DFT results

formula; symmetry; case; method; calculated minimum direct band gap [eV]; measured
CsKF2; P4/mmm; (110) surface, 11.7 Å film; SCAN; 5.215; -
beta-trisilicon tetranitride; -; (0001)-oriented surface, 7.3 Å thick film; DFT-PBE; 1.952; bulk Si3N4 (cubic spinel, Fd-3m): band gap 4.8 eV (powder, soft X-ray absorption and emission spectroscopy)
KO3Br; -; (11-20) film, about 12 Å thick; DFT-PBEsol; 4.013; -
ScSbSe2Te; R3m; -; DFT (LDA); 0.612; -
A-type lutetium sesquioxide; -; (0001)-oriented surface, 5.7 Å thick film; HSE06@PBE; 5.608; bulk Lu2O3 (cubic, Ia-3): band gap 5.8 eV
BiSbSTe2; R3m; sheet, 2 layers; DFT-HSE06; 0.633; -
GaAl2N2As; #4; (100)-oriented surface, 15.5 Å thick film; DFT-PBE; 1.835; -
Ag2AlGaAs2I2; C2; -; HSE06@PBE; 1.382; -